1. triclinic C18H11N3O2 in #1: HSE06 computed bandgap 1.93 eV
2. cubic Bi1 Rb3 Se3 in #198: HSE06 computed bandgap 2.89 eV
3. LaYSe2 in R3m: HSE06 computed bandgap 0.00 eV
4. monoclinic As1 Cr1 P1 in #12: r2SCAN computed bandgap 0.00 eV
5. orthorhombic Ag5 Pd1 Sr6 in #65: r2SCAN computed bandgap 0.00 eV
6. CuCr2O6 in P-1: HSE06 computed bandgap 2.18 eV
7. tetragonal F4 Fr2 Zn1 in #139: r2SCAN computed bandgap 4.96 eV
8. orthorhombic Ba6 O1 P3 in #36: HSE06 computed bandgap 0.00 eV
9. monoclinic Te1 Y5 in #8: r2SCAN computed bandgap 0.00 eV
10. AgICl in C2/m: HSE06 computed bandgap 0.19 eV
11. trigonal Br14 In3 Tl6 in #143: HSE06 computed bandgap 0.89 eV
12. LaSc2Pd2 in I4/mmm: r2SCAN computed bandgap 0.00 eV
13. SrTiSi2O7 in C2: HSE06 computed bandgap 4.67 eV
14. La2AsN in P4/nmm: HSE06 computed bandgap 0.31 eV
15. rhombohedral Ce1 Na4 S8 Tb3 in #166: HSE06 (remark: 4f levels left out) computed bandgap 2.77 eV
16. monoclinic As1 Nb1 Se5 in #11: HSE06 computed bandgap 0.00 eV
17. RaPH in R3m: HSE06 computed bandgap 1.70 eV
18. RbNaHgI4 in P21/m: r2SCAN+rVV10 computed bandgap 2.38 eV
19. tetragonal MgSc2Se4 (magnesium scandium selenide) in #122: r2SCAN computed bandgap 1.35 eV [experimental value: MgSc2Se4 (Fd-3m): optical gap = 2.3 eV (a weak edge, below a stronger one near 2.8 eV, at 295 K, from a Tauc plot of absorption, on a powder)]
20. triclinic I6 Li1 Ti2 in #2: HSE06 computed bandgap 1.20 eV
21. Cs2SrU3Se8 in R3m: HSE06 computed bandgap 2.28 eV
22. orthorhombic lanthanum hydroxycarbonate in #19: r2SCAN computed bandgap 5.53 eV
23. monoclinic Ca2 Ce1 Mo1 O6 in #14: HSE06 computed bandgap 1.30 eV
24. tetragonal ZnAs2 (zinc diarsenide) in #98: r2SCAN computed bandgap 0.71 eV [experimental value: ZnAs2 (P21/c): band gap = 0.9 eV (298 K)]
25. rhombohedral In1 Na1 Se2 in #166: GW (G0W0@r2SCAN) computed bandgap 2.27 eV
26. rhombohedral Co3TeO6 (tricobalt tellurate) in #146: HSE06 computed bandgap 2.71 eV
27. tetragonal Au2 Ca1 F12 in #115: GW (G0W0@r2SCAN) computed bandgap 5.59 eV
28. trigonal Dy1 Li3 P2 in #164: r2SCAN (remark: 4f levels left out) computed bandgap 0.51 eV
29. rhombohedral Mo1 O6 Sr3 in #148: HSE06 computed bandgap 3.92 eV
30. Cs2V2O5 in C2/m: r2SCAN+U computed bandgap 1.66 eV
31. monoclinic Hf1 Mn1 Se4 in #10: r2SCAN+rVV10 computed bandgap 0.00 eV
32. monoclinic LiYO2: GW (G0W0@r2SCAN) computed bandgap 6.54 eV